La2PtCuZn4 [Amm2]; r2SCAN; V/N: 19.5 Å³ per atom
HfCo₃Si₂ [C2/m]; r2SCAN; V/N: 12.6 Å³ per atom
Ti5Co2ZnIn2 [P4/mbm]; r2SCAN; V/N: 16.2 Å³ per atom
Zr₂SbSe₂ [R3̄m]; r2SCAN+rVV10; V/N: 25.5 Å³ per atom
Ca₆PoSe₅ [C2/m]; r2SCAN+rVV10; V/N: 27.1 Å³ per atom
CsGdMo₂O₈ [P2/c]; r2SCAN; V/N: 16.5 Å³ per atom; vs experiment: volume 16.25 Å³/atom (300 K, diffraction)
C₁₄H₁₄CdN₄S₂ [P2₁/c]; r2SCAN+rVV10; V/N: 11.2 Å³ per atom
HfIr₄Al₃ [P4/mmm]; r2SCAN; V/N: 14.5 Å³ per atom
Ba₄PtI₃ [P2/c]; r2SCAN+rVV10; V/N: 42.7 Å³ per atom
Tl₂Ga₂Te₃ [C2/m]; r2SCAN+rVV10; V/N: 32.5 Å³ per atom
SrPd₄Ag₈ [I4/mmm]; r2SCAN; V/N: 18.3 Å³ per atom
CsBe₂PuF₈ [R32]; r2SCAN; V/N: 16.6 Å³ per atom
Tl₄HgF₄ [I4/m]; r2SCAN+rVV10; V/N: 22.0 Å³ per atom
Cs₃KAu₂As₂ [Pm]; r2SCAN+rVV10; V/N: 34.1 Å³ per atom
ScAuIn₂ [I4/mmm]; r2SCAN; V/N: 21.0 Å³ per atom
Ba₂LaCu₆ [P6/mmm]; r2SCAN; V/N: 23.1 Å³ per atom
CaAu₂Si₂ [P4/nmm]; r2SCAN; V/N: 19.0 Å³ per atom; vs experiment: CaAu2Si2 (I4/mmm): volume 18.70 Å³/atom (diffraction)
K2CeScSe4 [P2/m]; r2SCAN+rVV10; V/N: 28.5 Å³ per atom
TiZn₁₃ [C2/m]; r2SCAN; V/N: 15.1 Å³ per atom
Ca₂YMg [P4mm]; r2SCAN; V/N: 34.9 Å³ per atom
Sr₂YBiO₆ [C2/m]; r2SCAN; V/N: 14.9 Å³ per atom
Mg₂TiSiN₄ [Pmn2₁]; r2SCAN; V/N: 11.5 Å³ per atom
OsCl2F2 [Cmmm]; r2SCAN+rVV10; V/N: 17.4 Å³ per atom
Rb3MnNp2Te6 [C2/m]; r2SCAN+rVV10; V/N: 36.6 Å³ per atom
CsRuAgH₆ [Cm]; r2SCAN; V/N: 13.1 Å³ per atom
CrPoBr [P3m1]; r2SCAN+rVV10; V/N: 27.8 Å³ per atom
Ti₆ZnSb [P6̄m2]; r2SCAN; V/N: 16.9 Å³ per atom
AgSnTeS₄ [Imma]; r2SCAN; V/N: 24.0 Å³ per atom
Ta₃W [Pm3̄n]; r2SCAN; V/N: 17.8 Å³ per atom
Mg₂UNb₃N₆ [C2/m]; r2SCAN; V/N: 11.2 Å³ per atom
AcTeCl [P4/nmm]; r2SCAN+rVV10; V/N: 30.8 Å³ per atom
AgAu3Sn3 [R-3]; r2SCAN; V/N: 23.7 Å³ per atom